Computed values

Pb5Sn2S5Se2 in R3m | DFT (LDA) | formation energy per atom: -0.55 eV/atom
AlB2As3 in P-3m1 | PBE+D3(BJ) | DOS near E_F (about ±0.4 eV): 0.336 states/eV per atom
Hf4CAs4 in I4/mmm | DFT-PBE (remark: doubtful: it includes the strain energy of another functional's geometry) | formation energy per atom: -0.33 eV/atom
KScSn2O6 in Pmm2 | DFT-PBEsol (remark: doubtful) | m_h* (harmonic average over directions): 2.838 m0
La3Pt2 in R-3, using the La3Rh2 cell parameters | DFT-PBEsol | calculated band gap: 0.00 eV
barium titanium oxide in Pm-3m, using the PbTiO3 cell parameters | DFT-r2SCAN | G_H: 139.9 GPa | aggregate Young's modulus Y (VRH): 348.7 GPa | C11: 404.1 GPa | C12: 141.6 GPa | C44: 145.9 GPa; vs experiment: unstrained BaTiO3 (P4mm): shear modulus = 38 GPa (ceramic, 298 K, about 99% dense, ultrasonic); unstrained BaTiO3 (cubic, Pm-3m): Young's modulus = 120 GPa (ceramic, above Tc), C11 = 214 GPa, C12 = 140 GPa, C44 = 108 GPa (single crystal, paraelectric phase)
hcp Au in P63/mmc | PBE+D4 | DOS near E_F (about ±0.2 eV): 0.308 states/eV per atom | Fermi velocity averaged over the Fermi surface: 12.41 10⁵ m/s
AuSn in Pnma | DFT-PBE (remark: doubtful: it includes the strain energy of another functional's geometry) | formation energy per atom: -0.09 eV/atom; vs experiment: AuSn (hexagonal, P63/mmc): formation enthalpy = -30.5 kJ/mol (298 K)
ZrTi3O8 in P2, +0.8% uniaxial strain along [001] | DFT-r2SCAN | maximum first-shell bond length around oxygen: 2.200 Å | mean lateral strain ε_lat: -0.245 %
BaSrZr2O6 in P4/mmm, (001) biaxial strain, ε = +1.2% | DFT (LDA) | electron band mass: 0.48 m0
TaMoTe4, sheet | PBE+SOC | DOS near E_F (about ±0.2 eV): 0.681 states/eV per atom
B3AlAs2Bi2 in Cm | PET-OMat-S (machine-learned potential) | lowest zone-centre optic mode frequency (negative when imaginary): 49.21 1/cm
Ti2Ga2SnGe in P4mm, -3.6% biaxial strain parallel to (001), zero out-of-plane strain | DFT-PBEsol | DOS near E_F (about ±0.2 eV): 0.530 states/eV per atom | strain energy per atom: 34.82 meV per atom | direction-averaged in-plane stress σ_ip (positive for tension): -9.680 GPa
platinum(IV) sulfide in P-3m1 | GFN1-xTB (tight binding) (remark: without LO-TO splitting) | highest phonon wavenumber at q = 0 (without LO–TO splitting): 255 1/cm; vs experiment: PtS2 (P-3m1): highest zone-centre phonon = 343 cm⁻¹ (film, Raman)
CSi2N4 in P21/m | GFN1-xTB (tight binding) | incompressibility: 249 GPa
SnSiO4 in I-4, (110) biaxial strain, ε = -0.5% | DFT-PBEsol | static dielectric constant ε_0: 5.0
K2CaH2Cl2 in P4/mmm | PBE+D3(BJ) | a: 4.410 Å | unit cell dimension c: 9.297 Å | density ρ: 1.756 g/cm³ | mean nearest-neighbour distance: 2.621 Å
chromium orthovanadate in Cmmm | DFT-PBE (remark: doubtful: it includes the strain energy of another functional's geometry) | formation energy per atom: -2.12 eV/atom
AlB7P8 in Imm2 | PBE+D3(BJ) | volume per atom: 16.3 Å^3/atom
KAuFeF5 in Imma | PBE+U | volume per atom: 17.5 Å^3/atom
molybdenum(IV) selenide, isolated sheet, biaxially strained in plane by +3% | MS2 | lowest zone-centre optic mode frequency (negative when imaginary): 164.9 1/cm
La2YLuO6 in P3m1 | SevenNet-l3i5 (machine-learned potential) | formation energy per atom: -3.44 eV/atom
Li6Fe2Zn5 in I-43m | DFT-PBE | total magnetic moment per atom: 0.32 μB/atom
Ca3Ti2SnO9 in P4/mmm, using the Pb3Ti2SnO9 cell parameters | PBE0 | calculated band gap: 3.90 eV
ZrSSe, isolated sheet | DFT (LDA) | average in-plane Young's modulus of the sheet: 73.05 N/m
Hf6GaSn in P-6m2 | DFT-PBE | density ρ: 12.44 g/cm³ | mean nearest-neighbour distance: 3.080 Å | a: 6.197 Å | unit cell dimension c: 5.057 Å | ⟨d⟩ from the Hf site to its 12 NNs: 3.099 Å
SiGe5N8 in Pm | SevenNet-0 (machine-learned potential) | volume per atom: 12.3 Å^3/atom
AgAl4 in P-6m2 | DFT-PBEsol | volume per atom: 16.3 Å^3/atom
MgHfNb2 in Pmm2, at 8 GPa | DFT-PBEsol | volume per atom: 17.9 Å^3/atom
Cr3CuZn4 in Im-3m | DFT-PBE | total magnetic moment per atom: 0.00 μB/atom
Mo2S3Te in Imm2 | PBE+D3(BJ) | a: 3.234 Å | lattice constant b: 25.45 Å | unit cell dimension c: 5.566 Å | density ρ: 6.028 g/cm³ | mean nearest-neighbour distance: 2.451 Å
WReS2Se2 in P-6m2, (11-20) biaxial strain, ε = +0.8% | PBE+D3(BJ) | volume per atom: 18.4 Å^3/atom